{"formula": "Al2As5Ga4P", "sg": "Cm", "case": "under biaxial strain of -1.5% in the (100) plane", "xc": "PBE0@PBE", "calculated band-gap energy [eV]": 2.5}
{"formula": "SnO", "sg": "Pmn21", "xc": "rev-vdW-DF2", "calculated band-gap energy [eV]": 1.4, "expt.": "SnO (P4/nmm): band gap 0.7 eV (indirect, optical absorption)"}
{"formula": "Cl8SbTa", "sg": "P2", "xc": "HSE06@PBE", "calculated band-gap energy [eV]": 3.1}
{"formula": "Al3As4In", "sg": "Amm2", "xc": "r2SCAN", "calculated band-gap energy [eV]": 1.6}
{"formula": "corundum-type indium oxide", "xc": "WC", "calculated band-gap energy [eV]": 0.9, "expt.": "band gap 3.0 eV (corundum type, approximate)"}
{"formula": "LiNaO6Ta2", "sg": "R3", "xc": "HSE06@PBE", "calculated band-gap energy [eV]": 5.2}
{"formula": "tetragonal copper(I) tetraiodomercurate(II)", "case": "under biaxial strain of -2.4% in the (100) plane", "xc": "GFN1-xTB (tight binding)", "calculated band-gap energy [eV]": 2.9, "expt.": "Cu2HgI4 (I-42m): band gap 1.96 eV (film, optical measurement)"}
{"formula": "cubic gallium phosphide", "xc": "HSE06", "calculated band-gap energy [eV]": 2.3, "expt.": "band gap 2.24 eV (300 K)"}